When In2Ga3P2Sb3 in Cm is calculated with r2SCAN+D3(BJ)-ATM, the formation energy from the elements is -0.3 eV/atom. We ran hybrid DFT (HSE06) on Ag4SbSe4 in C2/m (remark: doubtful: it includes the strain energy of another functional's geometry) and found that its formation energy from the elements is -0.1 eV/atom. We ran DFT (PBEsol) on NbV3O10 in P1 and found that its formation energy from the elements is -2.4 eV/atom. We ran DFT (PBEsol) on Co6BPb2 in Fm-3m and found that its formation energy from the elements is 0.2 eV/atom. We ran DFT (r2SCAN) on cubic yttrium(III) oxide and found that its formation energy from the elements is -3.9 eV/atom. When it is measured, the formation enthalpy is -455.4 kcal/mol (cubic, 298 K). When Cd3ZnTe2Se2 in C2 is calculated with optB88-vdW (remark: doubtful: it includes the strain energy of another functional's geometry), the formation energy from the elements is -0.5 eV/atom. We ran hybrid DFT (HSE06) on sodium hydrogen fluoride in Pnnm and found that its formation energy from the elements is -2.3 eV/atom. Experiment gives NaHF2 (R-3m) a formation enthalpy of -920.5 kJ/mol, or -2.385 eV/atom (298.15 K, evaluated thermochemical table). When InGaSe2 in C2/m is calculated with rev-vdW-DF2, the formation energy from the elements is -0.5 eV/atom.